First-principles data

| Compound | Symmetry | System | Functional | Computed lowest direct bandgap [eV] | experimental value |
|---|---|---|---|---|---|
| GaAlN2 | R3m | - | GW (G₀W₀@PBEsol) | 4.108 | - |
| NaSbF6 | Fm-3m | 6 GPa | DFT (r2SCAN) | 6.418 | - |
| cubic BP | - | -1.5% uniaxial deformation along [110] | GW (G₀W₀@PBE) | 4.078 | BP (F-43m): smallest direct gap = 4.25 eV (film, photo- and electroreflectance) |
| antifluorite Rb2S | Fm-3m | - | HSE06@PBE | 3.288 | - |